{"formula": "cubic TaPb2LaO6", "sg": "Fm-3m", "xc": "PBEsol", "calculated smallest direct gap [eV]": 1.559}
{"formula": "trigonal SiO2", "sg": "P3_121", "xc": "GW (G0W0 from PBE)", "calculated smallest direct gap [eV]": 9.346, "measured": "SiO2 (P42/mnm): optical gap = 8.75 eV (single crystal, 290 K, optical absorption threshold)"}
{"formula": "LaYAl2O6", "sg": "Imm2", "case": "+0.5% biaxial strain in the (001) plane", "xc": "HSE06@PBE", "calculated smallest direct gap [eV]": 6.124}
{"formula": "tetragonal Pb2SSe", "sg": "P4/mmm", "case": "-2.4% biaxial strain in the (110) plane", "xc": "HSE06", "calculated smallest direct gap [eV]": 0.234, "measured": "unstrained PbS0.5Se0.5 (alloy, Fm-3m): band gap = 0.33 eV (300 K)"}
{"formula": "BiPO4", "sg": "Cmcm", "case": "at 3 GPa", "xc": "GLLB-SC", "calculated smallest direct gap [eV]": 6.759}
{"formula": "anatase-type SnO2", "sg": "I4_1/amd", "xc": "LDA", "calculated smallest direct gap [eV]": 1.905, "measured": "SnO2 (P42/mnm): band gap = 3.6 eV (300 K, optical)"}
{"formula": "tetragonal Ti2ZrBa3O9", "sg": "P4/mmm", "case": "+4.5% shear strain between [110] and [001]", "xc": "r2SCAN", "calculated smallest direct gap [eV]": 2.224}
{"formula": "In2AlSb3", "sg": "C2221", "xc": "HSE06@PBE", "calculated smallest direct gap [eV]": 0.779}
{"formula": "orthorhombic HfY2O5", "sg": "Cmcm", "case": "on the lattice of Y2TiO5", "xc": "PBE", "calculated smallest direct gap [eV]": 4.522}
{"formula": "GaInS2", "case": "ultrathin sheet", "xc": "PBEsol+D3(BJ)", "calculated smallest direct gap [eV]": 2.353}
{"formula": "orthorhombic AlSr3As3", "sg": "Cmce", "case": "-4.5% uniaxial strain along [100], other dimensions held", "xc": "r2SCAN", "calculated smallest direct gap [eV]": 1.281}
{"formula": "HfO2", "sg": "P42/nmc", "xc": "LDA", "calculated smallest direct gap [eV]": 4.547, "measured": "HfO2 (monoclinic, P21/c): smallest direct gap = 5.61 eV (powder, 300 K, diffuse reflectance)"}
{"formula": "tetragonal Pb3S2Se", "sg": "I4/mmm", "case": "+1.5% uniaxial strain along [001]", "xc": "PW91", "calculated smallest direct gap [eV]": 0.403}
{"formula": "In2Al2AsSb3", "sg": "Pmm2", "xc": "PBEsol", "calculated smallest direct gap [eV]": 0.324}
{"formula": "hexagonal BiLi3", "sg": "P6_3/mmc", "case": "+2.4% uniaxial strain along [11-20]", "xc": "HSE06@PBE", "calculated smallest direct gap [eV]": 1.446}
{"formula": "Pb2TeSe", "sg": "P4/mmm", "xc": "HSE06", "calculated smallest direct gap [eV]": 0.584, "measured": "PbSe0.5Te0.5 (alloy, Fm-3m): band gap = 0.3 eV (300 K, optical gap)"}